First-principles data

Q: What does DFT (PBEsol) give for TiZn2Ir (P4/mmm)?
A: The volume is 14.1 Å³/atom.

Q: What does DFT (PBEsol) give for orthorhombic Au1 Bi3 Ca6 Cu2 (Immm)?
A: The volume is 25.8 Å³/atom.

Q: What does DFT (PBEsol) give for orthorhombic Ir1 Ni1 Pt1 Zr1 (Pmmm)?
A: The bulk modulus is 244 GPa.

Q: What does MACE-MPA-0 (machine-learned potential) give for tetragonal Al2 Ni2 Ta1 V1 (P$\bar{4}$m2)?
A: The volume is 15.4 Å³/atom.

Task: estimate the PET-OMAD-S (machine-learned potential) result for ScRhCuAl (F-43m).
Answer: volume 14.6 Å³/atom

Q: What does DFT (PBEsol) give for tetragonal Cr8 Ta3 Zr1 (P$\bar{4}$m2)?
A: The density of states within about 0.4 eV of the Fermi level is 0.924 states/eV per atom, the shear modulus (Hill average) is 83.11 GPa, the Young's modulus (Hill average) is 223.9 GPa, the elastic constant C11 is 357.4 GPa, the elastic constant C12 is 180.7 GPa and the elastic constant C13 is 193.6 GPa.

Task: estimate the optB86b-vdW result for rhombohedral Bi2 Se2 Sn1 Te2 (R3m) ((0001) plane strained biaxially by -1.6%).
Answer: energy relative to the unstrained cell 3.476 meV/atom and mean in-plane stress, positive in tension -1.105 GPa

Q: What does EAM (force field) give for MoSi2-type Au$_{2}$Al ((001) plane strained biaxially by -1%) (remark: without LO-TO splitting)?
A: The highest zone-center phonon is 220 cm-1.

Q: What does vdW-DF2 give for Ar (Pm-3n) (at 3 GPa) (remark: doubtful: the pseudopotential, basis or grid may have caused an error)?
A: The lowest optical phonon at the zone centre (negative if imaginary) is -44.43 cm⁻¹.

Task: estimate the HSE06+D3(BJ) result for triclinic Ag1 Al2 C2 Cl8 Cu1 O2 (P1) (uniaxial [010] strain of -1.5%).
Answer: calculated smallest direct gap 5.480 eV

Task: estimate the SevenNet-l3i5 (machine-learned potential) result for tetragonal Br2 Cl1 I1 Li4 (I$\bar{4}$).
Answer: formation energy -1.60 eV/atom

As measured, unstrained ReB2 (P63/mmc) has a volume of 9.08 Å³/atom (diffraction).
Task: estimate the r2SCAN meta-GGA result for ReB2 (R-3m) (+0.8% biaxial strain in the (10-10) plane).
Answer: volume 9.0 Å³/atom

Experimentally, In1 Ni2 (P63/mmc) has a volume of 12.97 Å³/atom (diffraction).
Q: What does SevenNet-l3i5 (machine-learned potential) give for cubic In1 Ni2 (Fd$\bar{3}$m)?
A: The volume is 14.1 Å³/atom.

Task: estimate the HSE06 hybrid DFT result for rhombohedral Cd3 Hg2 Se1 Te4 (R3m).
Answer: electron effective mass 0.05 m_e

Q: What does MS-B86bl give for rhombohedral As2 In4 N1 P1 (R3m)?
A: The volume is 24.9 Å³/atom.

Task: estimate the DFT-LDA result for tetragonal Hg1 Te2 Zn1 (P$\bar{4}$m2) (remark: doubtful: the gap is so narrow that the bands may be crossed or inverted).
Answer: calculated smallest direct gap 0.034 eV